DFT results

PET-OMAD-S+D3(BJ) (machine-learned potential) predicts that CaZn2As2 (P-3m1) (at 4 GPa) has a V/N of 18.4 Å³ per atom. In experiments on CaZn2As2 (P-3m1) at ambient pressure, the volume is 21.03 Å³/atom (diffraction).
LDA predicts that NbRh (P4/mmm) has a formation energy per atom of -0.44 eV atom⁻¹.